Task: estimate the r2SCAN result for orthorhombic RbLiO [Pnma, orthorhombic] (evaluated at temperature T = 300 K).
Answer: lattice contribution to the thermal conductivity 2.5 W m-1 K-1, lattice thermal conductivity without isotope scattering 2.6 W m-1 K-1, lattice thermal conductivity κL for 100 nm grains 2.4 W m-1 K-1, thermal diffusivity α (lattice only) 1.2 mm²/s, isochoric volumetric heat capacity 2.03 MJ/(m³ K) and anharmonic linewidth/frequency (heat-capacity-weighted, %) 4.8

Q: What does r2SCAN give for Gd3(BO3)2F3 [C2/c] (at 600 K)?
A: The lattice thermal conductivity (κl) along [100] is 1.2 W m-1 K-1, the lattice thermal conductivity along [010] is 1.3 W m-1 K-1 and the c-axis phonon thermal conductivity kph is 1.4 W m-1 K-1.

Q: What does r2SCAN give for Ba2ZnGe2OS6 [P-421m] (at 600 K)?
A: The lattice contribution to the thermal conductivity is 1.1 W m-1 K-1, the lattice thermal conductivity without isotope scattering is 1.1 W m-1 K-1, the lattice thermal conductivity κL for 100 nm grains is 0.83 W m-1 K-1, the thermal diffusivity α (lattice only) is 0.68 mm²/s, the isochoric volumetric heat capacity is 1.60 MJ/(m³ K) and the anharmonic linewidth/frequency (heat-capacity-weighted, %) is 5.3.

Q: What does r2SCAN+U give for La2NiMnO6 [P21/c] (at 600 K)?
A: The lattice thermal conductivity (κl) along [100] is 2.4 W m-1 K-1, the lattice thermal conductivity along [010] is 2.2 W m-1 K-1 and the c-axis phonon thermal conductivity kph is 2.1 W m-1 K-1.

Task: estimate the r2SCAN+U result for rhombohedral AuCrF6 [R-3, rhombohedral] (evaluated at temperature T = 300 K).
Answer: lattice thermal conductivity (κl) along [100] 7.8 W m-1 K-1, lattice thermal conductivity along [010] 7.8 W m-1 K-1 and c-axis phonon thermal conductivity kph 10 W m-1 K-1

Task: estimate the r2SCAN+rVV10 result for rhombohedral KGdS2 [R-3m, rhombohedral] (evaluated at temperature T = 300 K).
Answer: lattice thermal conductivity (κl) along [100] 6.1 W m-1 K-1, lattice thermal conductivity along [010] 6.1 W m-1 K-1 and c-axis phonon thermal conductivity kph 2.8 W m-1 K-1

Task: estimate the r2SCAN+rVV10 result for ThSe3 [P21/m] (at 300 K).
Answer: lattice thermal conductivity (κl) along [100] 3.2 W m-1 K-1, lattice thermal conductivity along [010] 4.7 W m-1 K-1 and c-axis phonon thermal conductivity kph 0.75 W m-1 K-1

Task: estimate the r2SCAN+U result for monoclinic BaMnP2O7 [P21/c, monoclinic] (evaluated at temperature T = 300 K).
Answer: lattice contribution to the thermal conductivity 1.4 W m-1 K-1, lattice thermal conductivity without isotope scattering 1.4 W m-1 K-1, lattice thermal conductivity κL for 100 nm grains 1.2 W m-1 K-1, thermal diffusivity α (lattice only) 0.70 mm²/s, isochoric volumetric heat capacity 1.99 MJ/(m³ K) and anharmonic linewidth/frequency (heat-capacity-weighted, %) 3.1

Q: What does r2SCAN+rVV10 give for trigonal CaI2 [P-3m1, trigonal] (evaluated at temperature T = 300 K)?
A: The lattice contribution to the thermal conductivity is 2.3 W m-1 K-1, the lattice thermal conductivity without isotope scattering is 2.3 W m-1 K-1, the lattice thermal conductivity κL for 100 nm grains is 1.8 W m-1 K-1, the thermal diffusivity α (lattice only) is 2.3 mm²/s, the isochoric volumetric heat capacity is 1.00 MJ/(m³ K) and the anharmonic linewidth/frequency (heat-capacity-weighted, %) is 1.8.

Q: What does r2SCAN give for orthorhombic Sm2ThS5 [Pnma, orthorhombic] (evaluated at temperature T = 600 K)?
A: The lattice contribution to the thermal conductivity is 1.1 W m-1 K-1, the lattice thermal conductivity without isotope scattering is 1.1 W m-1 K-1, the lattice thermal conductivity κL for 100 nm grains is 0.93 W m-1 K-1, the thermal diffusivity α (lattice only) is 0.63 mm²/s, the isochoric volumetric heat capacity is 1.76 MJ/(m³ K) and the anharmonic linewidth/frequency (heat-capacity-weighted, %) is 6.1.

Q: What does r2SCAN give for orthorhombic Ca2Pb [Pnma, orthorhombic] (evaluated at temperature T = 300 K)?
A: The lattice contribution to the thermal conductivity is 1.3 W m-1 K-1, the lattice thermal conductivity without isotope scattering is 1.3 W m-1 K-1, the lattice thermal conductivity κL for 100 nm grains is 0.93 W m-1 K-1, the thermal diffusivity α (lattice only) is 1.0 mm²/s, the isochoric volumetric heat capacity is 1.23 MJ/(m³ K) and the anharmonic linewidth/frequency (heat-capacity-weighted, %) is 2.7.

As measured, Mn3Si2Te6 (P-31c) has a thermal conductivity of 1.76 W/(m K) (in the basal plane, 300 K, PPMS four-probe thermal transport).
Task: estimate the r2SCAN+rVV10 result for trigonal Mn3Si2Te6 [P-31c, trigonal] (evaluated at temperature T = 300 K).
Answer: lattice thermal conductivity (κl) along [100] 1.5 W m-1 K-1, lattice thermal conductivity along [010] 1.5 W m-1 K-1 and c-axis phonon thermal conductivity kph 1.1 W m-1 K-1

Experimentally, VO2 (P21/c) has a thermal conductivity of 3.5 W/(m K) (polycrystal, 99% dense, 295 K, laser flash).
Q: What does r2SCAN+U give for A-phase VO2 [P4/ncc, tetragonal] (evaluated at temperature T = 300 K)?
A: The lattice thermal conductivity (κl) along [100] is 6.9 W m-1 K-1, the lattice thermal conductivity along [010] is 6.9 W m-1 K-1 and the c-axis phonon thermal conductivity kph is 12 W m-1 K-1.

Task: estimate the r2SCAN result for tetragonal Sr2SnO4 [P42/ncm, tetragonal] (evaluated at temperature T = 300 K).
Answer: lattice thermal conductivity (κl) along [100] 2.7 W m-1 K-1, lattice thermal conductivity along [010] 2.7 W m-1 K-1 and c-axis phonon thermal conductivity kph 1.7 W m-1 K-1

Q: What does r2SCAN give for Cr2Se3 [P-31c] (at 300 K) (remark: metallic, and in good metals electrons carry most of the heat; the lattice part leaves out scattering by electrons, so may be too high)?
A: The lattice contribution to the thermal conductivity is 6.7 W m-1 K-1, the lattice thermal conductivity without isotope scattering is 6.8 W m-1 K-1, the lattice thermal conductivity κL for 100 nm grains is 4.1 W m-1 K-1, the thermal diffusivity α (lattice only) is 3.5 mm²/s, the isochoric volumetric heat capacity is 1.89 MJ/(m³ K) and the anharmonic linewidth/frequency (heat-capacity-weighted, %) is 0.88.

Task: estimate the r2SCAN result for orthorhombic BaAlSi4O3N5 [Cmc21, orthorhombic] (evaluated at temperature T = 300 K).
Answer: lattice thermal conductivity (κl) along [100] 4.0 W m-1 K-1, lattice thermal conductivity along [010] 2.0 W m-1 K-1 and c-axis phonon thermal conductivity kph 2.7 W m-1 K-1